Computed values

- LuO7ScSi2 [C2], -0.8% biaxial strain in the (010) plane: DFT (PBE) calculated band gap 4.62 eV
- MoO9W2 [Cmmm]: DFT (PBEsol) calculated band gap 0.19 eV
- monoclinic Ga2S3: DFT (LDA) calculated band gap 1.68 eV; vs experimental value: band gap = 3.05 eV (monoclinic, single crystal, 300 K, thermoreflectance)
- HgI [Pm-3m]: rev-vdW-DF2 calculated band gap 0.00 eV; vs experimental value: HgI (I4/mmm): band gap = 2.37 eV (at 300 K, by optical absorption, on a single crystal)
- Cd5S3Se2 [R3m], +2% biaxial strain in the (0001) plane: PBE0 calculated band gap 2.30 eV
- TaTe2, nanosheet: DFT (LDA) calculated band gap 0.00 eV
- Ge3N8Si3 [C2]: DFT (PBEsol) calculated band gap 2.93 eV
- orthorhombic Ni3Sn2, +2% biaxial strain in the (001) plane: vdW-DF-C09 calculated band gap 0.00 eV
- CaMg2As2 [P-3m1], -0.8% biaxial strain in the (0001) plane: PBE+D4 (remark: doubtful: the cell isn't fully relaxed) calculated band gap 1.51 eV
- Cl2Mn [C2/m], +2% uniaxial strain along [100]: hybrid DFT (HSE06) calculated band gap 4.87 eV
- HfO8Zr3 [C2/c]: HSE06@PBE calculated band gap 6.17 eV
- RbMgScN2 [P-4m2]: DFT (PBE) calculated band gap 1.29 eV
- STeW [R3m], at 1 GPa: PBE+D3(BJ) calculated band gap 0.47 eV
- BLaNNi [P4/nmm], -1.5% biaxial strain in the (100) plane: DFT (r2SCAN) calculated band gap 0.00 eV; vs experimental value: unstrained BLaNNi (P4/nmm): band gap = 0 eV (a metal, no gap)
- Ag2In2Sn [Cm]: DFT (PBEsol) calculated band gap 0.00 eV
- AuCuO8Re2 [I-4]: DFT (PBEsol) calculated band gap 0.69 eV
- InGaAlAs3 [P3m1]: hybrid DFT (HSE06) calculated band gap 1.04 eV
- FeSe [P6_3mc]: rev-vdW-DF2 calculated band gap 0.00 eV
- HfOS [P213]: GLLB-SC calculated band gap 4.73 eV
- α-Br3CsSn, +2.4% biaxial strain in the (001) plane: hybrid DFT (HSE06) calculated band gap 1.21 eV
- zinc-blende AlP: GW (G₀W₀@PBE) calculated band gap 2.33 eV; vs experimental value: band gap = 2.43 eV (zinc blende, 298 K)
- C2SiTa [P3m1], -1.5% biaxial strain in the (0001) plane, other dimensions held: DFT (PBE) calculated band gap 0.00 eV
- Al3As2Sb [Cm]: HSE06@PBE calculated band gap 1.70 eV
- GeSi3 [Pmn21], +1.5% biaxial strain in the (001) plane: GFN1-xTB (tight binding) calculated band gap 0.29 eV